Simulation summary

compound & symmetry & system & functional & remark & result & expt. \\
\hline
cubic Cs2CuIrBr6 & Fm-3m & - & r2SCAN & - & calculated energy band gap 0.4 eV & - \\
monoclinic C2H6Zn & P21/c & - & optB88-vdW & - & calculated Eg^dir 4.506 eV & - \\
Cr3Si-type Mo3Al & - & +2% uniaxial strain along [111] & MN12-SX & - & mean density of states in a window of roughly ±0.2 eV centred on EF 0.366 states/eV per atom & - \\
C18H18Cl2N2O2 & P-1 & -2% biaxial strain in the (010) plane & r2SCAN+rVV10 & - & harmonic mean of the directional hole effective masses 2.920 mₑ; ΔE vs. the undeformed cell 0.525 meV/atom; average in-plane stress (tensile positive) -0.495 GPa & - \\
2H-AlN & - & - & CHGNet 0.3.0 (machine-learned potential) & - & volume per atom 11 Å³ per atom & volume = 10.43 Å³/atom (diffraction) \\
trigonal Ga3PAsSb & P3m1 & - & PET-OMAD-S+D3(BJ) (machine-learned potential) & - & ΔEf -0.2 eV atom⁻¹ & - \\
monoclinic YSc2Al3N6 & Cm & - & PBEsol & - & mean Al-site bond distance (CN = 6) 2.158 angstrom & - \\
CrFe3 & Pm-3n & - & HSE06 & doubtful: it includes the strain energy of another functional's geometry & ΔEf 0.1 eV atom⁻¹ & - \\